1. Au1 Ni1 Sn1 (P6_3/mmc, hexagonal): r2SCAN+rVV10 cell volume per atom 16.2 Å³ per atom
2. InSn2Sb (I-42d), type: NaFeO2: a second structure type V(α-NaFeO2 type)/V(original phase) − 1 -21.0 %, DFT energy gap shift ΔE_g (initial phase → α-NaFeO2-type polymorph) 0.00 eV
3. L12 Cu3Au (Pm-3m): r2SCAN meta-GGA formation enthalpy -0.04 eV atom⁻¹ [lab value: formation enthalpy -29 kJ/mol (320 K)]
4. Ca2 I1 P1 (R-3m, rhombohedral): HSE06 hybrid DFT formation enthalpy -1.55 eV atom⁻¹